Compound	Symmetry	Case	Method	Remark	Result	expt.
Hg2Zn3CdS5Se	Cm	using the MgZn3Hg2S5Se cell parameters	r2SCAN	-	lowest optical phonon at the zone centre (negative if imaginary) 10.24 cm⁻¹	-
L12 Pt3In	Pm-3m	+1.5% uniaxial strain along [111]	rev-vdW-DF2	-	density of states within about 0.2 eV of the Fermi level 0.787 states/eV per atom; mean Fermi velocity 3.845 10⁵ m/s; energy relative to the unstrained cell 2.507 meV/atom; uniaxial stress, positive in tension 3.326 GPa	-
AgPtSc2	P4/mmm	-	MACE-MPA-0 (machine-learned potential)	-	formation energy -0.78 eV per atom	-
Cs2SCl4IBr	I4mm	-	LDA	doubtful: it relaxed to a cell whose proportions differ from the given one's by over 8%	formation energy -1.46 eV per atom	-
Zn2PtCa	P4/mmm	-	rev-vdW-DF2	without LO-TO splitting	highest zone-center phonon 254 cm⁻¹	-
L12 TiAl3	Pm-3m	-	optB86b-vdW	-	lowest optical phonon at the zone centre (negative if imaginary) 254.9 cm⁻¹	-
NiLaSi2	R-3m	using the SrNiSi2 cell parameters	PBEsol	without LO-TO splitting	highest zone-center phonon 319 cm⁻¹	-
Mg3S2Se	Cc	-	r2SCAN	-	formation energy -1.59 eV per atom	-
double perovskite NbScBa2O6	-	-	r2SCAN	-	volume 14.0 Å³ per atom	-
TaWNb	Amm2	-	r²SCAN+SOC	-	volume 17.2 Å³ per atom	-
Ga4In2PAs5	Pmm2	under uniaxial strain of -3.6% in the [001] direction, other dimensions fixed	HSE06	without LO-TO splitting	highest zone-center phonon 379 cm⁻¹	-
PtPdSr2As2	Pc	-	optB88-vdW	doubtful: it includes the strain energy of another functional's geometry	formation energy -1.02 eV per atom	-
MoP	Pnma	-	r2SCAN	-	density 7.247 g/cm³; mean distance to the nearest neighbour 2.456 Å; lattice constant a 5.729 Å; lattice constant b 3.253 Å; lattice constant c 6.243 Å; shortest distance from Mo to another atom 2.456 Å	MoP (P-6m2): density = 7.34 g/cm³
Lu2N	I41/amd	-	PET-OMat-S (machine-learned potential)	-	volume 19.0 Å³ per atom	-
ZnTi6Si	Pm-3	-	HSE06	without LO-TO splitting	highest zone-center phonon 375 cm⁻¹	-
BN	P-6m2	under uniaxial strain of -4.5% in the [1-100] direction	rVV10	-	volume 8.8 Å³ per atom	unstrained BN (F-43m): volume = 5.91 Å³/atom (diffraction)